First-principles data

lithium metaniobate [C2/m, monoclinic], uniaxially strained by +1.6% along [100], zero transverse strain by GGA-PBEsol => calculated minimum vertical band gap 3.687 eV; vs experiment: unstrained LiNbO3 (R3c): smallest direct gap 3.9 eV (single crystal, 298 K, direct transition)
Hg4SSe2Te [P3m1, trigonal] by r²SCAN => formation energy per atom -0.21 eV atom⁻¹
Hf3Se8Zr [P-42m, tetragonal] by GGA-PBEsol => calculated minimum vertical band gap 0.328 eV
zincblende indium monoarsenide [F-43m, cubic], uniaxial strain ∥ [001]: -1% by PBE+D3 => volume per atom 28.7 Å3/atom; vs experiment: unstrained InAs (F-43m): volume 27.79 Å³/atom (diffraction)